DFT results

formula & space group & system & functional & remark & result & experiment \\
\hline
ThAl$_{2}$Pt & Cmcm, #63 & - & MACE-MPA-0 (machine-learned potential) & - & bulk modulus 110 GPa & - \\
TiNbRu$_{2}$ & P4/mmm, #123 & (110) surface, 4.4 Å thick film & PBE & - & vacuum work function 4.29 eV & - \\
ZrSn2 & Fddd & - & PET-OMAD-S (machine-learned potential) & - & average volume per atom 22.1 Å3/atom & - \\
Ni$_{3}$IrGe$_{2}$Si$_{2}$ & I4mm, #107 & - & SevenNet-0 (machine-learned potential) & doubtful: the cell and its end members may not have kept one structure & mixing energy relative to Ni$_{2}$GeSi and Ir$_{2}$GeSi in the Pmm2 structure -17.67 meV atom⁻¹ & - \\
ZnO & P4$_{2}$/mnm, #136 & (100) surface, 8.3 Å thick film & HSE06@PBE & - & IP 7.07 eV & ZnO (P63mc): ionisation energy 7.3 eV (n-type, depends on adsorbed gases) \\
cubic Laves phase ZrMo$_{2}$ & - & neutral molybdenum vacancy ($\mathrm{V_{Mo}}$), 24-atom host supercell & vdW-DF-cx & - & electronic density of states near the Fermi level (within about 0.4 eV) 0.884 states/eV per atom & - \\
NbMoSSe$_{3}$ & P3m1, #156 & arsenic substituting for sulfur ($\mathrm{As_{S}}$), 1 of 4 replaced & PBE & - & electronic density of states near the Fermi level (within about 0.4 eV) 0.375 states/eV per atom & - \\
YSc$_{3}$InN$_{5}$ & Imm2, #44 & (010) surface, 9.2 Å thick film & r2SCAN & doubtful: it includes the strain energy of another functional's geometry & E$_{surf}$ 1.11 J/m^2 & - \\
ordered Ge$_{0.7}$Si$_{0.3}$ & R3m, #160 & neutral germanium-on-silicon antisite defect ($\mathrm{Ge_{Si}}$) (site 2 of 3), in the silicon-rich limit, using a cell of 30 atoms & PBE & - & E$_{form}$ -0.10 eV & - \\
MoSeTe & P63mc & - & LDA & - & heat of formation -0.42 eV/atom & - \\
Sc$_{2}$InAl$_{2}$N$_{5}$ & C2/m, #12 & (100) surface, 8.8 Å thick film & PBEsol & - & IP 3.99 eV & - \\
GaSc$_{2}$N$_{3}$ & P$\bar{3}$m1, #164 & - & PET-OMAD-S (machine-learned potential) & - & heat of formation -1.44 eV/atom & - \\
Cd3SeTe2 & P3m1 & (11-20) surface, 4.6 Å film & PBE & - & E$_{surf}$ 0.16 J/m^2 & - \\
GeSc$_{2}$S$_{4}$ & I$\bar{4}$m2, #119 & (100) surface, 7.8 Å thick film & HSE06 & - & IP 4.97 eV & - \\
Cu & - & film with its surfaces parallel to the (111) planes, thickness ~10 Å, Ir replacing the outermost Cu atoms & revPBE & - & vacuum work function 5.61 eV & - \\
RhCo & P$\bar{6}$m2, #187 & (11$\bar{2}$0) surface, 8.0 Å thick film & MACE-MPA-0 (machine-learned potential) & - & E$_{surf}$ 2.34 J/m^2 & - \\
PbSi$_{5}$ & C2/m, #12 & (110) surface, 3.9 Å thick film & PET-OMat-S (machine-learned potential) & - & E$_{surf}$ 0.70 J/m^2 & - \\
zincblende ZnS & F$\bar{4}$3m, #216 & - & MACE-MPA-0 (machine-learned potential) & - & heat of formation -0.82 eV/atom & formation enthalpy -205.98 kJ/mol, or -1.0674 eV/atom (298 K, more stable of two crystalline forms) \\
MgCd$_{2}$Te$_{3}$ & P3m1, #156 & (11$\bar{2}$0) surface, 9.3 Å thick film & r²SCAN+D4 & doubtful: it includes the strain energy of another functional's geometry & E$_{surf}$ 0.37 J/m^2 & - \\
Sc3InGa2N6 & C2/m & - & PBEsol & - & mean clamped-ion dielectric constant 9.072; orientationally averaged refractive index in the long-wavelength limit 3.012 & - \\
BaTeO$_{3}$ & P2$_{1}$/m, #11 & (001) surface, 13.5 Å thick film & LDA & - & calculated band gap 2.68 eV & bulk BaTeO3 (P21/m): band gap 3.7 eV (powder, diffuse reflectance) \\
K6Cl5Br & P2/m & (110) surface, 3.9 Å film & HSE06 & - & electron affinity χ 1.60 eV & - \\
Al8P6SbAs & R3m & - & GFN1-xTB (tight binding) & doubtful: the cell and its end members may not have kept one structure & mixing energy relative to Al$_{4}$P$_{3}$As and Al$_{4}$P$_{3}$Sb in the R3m structure -0.370 meV atom⁻¹ & - \\
2H-SnS2 & P-3m1 & sheet, 3 layers & r2SCAN & - & IP 6.98 eV & SnS2 (P-3m1): ionisation energy 6.44 eV (single crystal, 300 K, slight surface contamination, possible band bending, XPS) \\
CoCuAl & F$\bar{4}$3m, #216 & (110) surface, 7.7 Å thick film & PBEsol & - & E$_{surf}$ 0.75 J/m^2 & - \\
β-Ge$_{3}$N$_{4}$ & - & neutral germanium vacancy ($\mathrm{V_{Ge}}$), in the nitrogen-rich limit, using a cell of 28 atoms & PBEsol & - & E$_{form}$ 8.97 eV & - \\
LaYO$_{3}$ & C2/m, #12 & - & MACE-MPA-0+D3(BJ) (machine-learned potential) & - & average volume per atom 14.9 Å3/atom & - \\
rhombohedral Ni$_{3}$S$_{2}$ & - & (10$\bar{1}$1) surface, 8.1 Å thick film & PET-OMat-S (machine-learned potential) & - & E$_{surf}$ 0.70 J/m^2 & - \\
CoCu & P$\bar{6}$m2, #187 & (11$\bar{2}$0) surface, 8.6 Å thick film & PBEsol & - & electronic density of states near the Fermi level (within about 0.2 eV) 1.127 states/eV per atom; maximum site-projected spin moment 1.842 μB & - \\
ScInAlAs$_{3}$ & P3m1, #156 & neutral interstitial arsenic ($\mathrm{As_{i}}$), 24-atom host supercell & PBEsol & - & largest displacement magnitude among host-lattice atoms 0.735 Å & - \\
Ga$_{5}$AlP$_{6}$ & Cm, #8 & - & PBEsol & - & average distance between P and its 4 nearest neighbours 2.357 Å & - \\
InGaO$_{3}$ & R$\bar{3}$, #148 & neutral indium vacancy ($\mathrm{V_{In}}$), 40-atom host supercell & PBE & - & average outward displacement of the defect's nearest neighbors 0.139 Å; largest displacement magnitude among host-lattice atoms 0.196 Å & - \\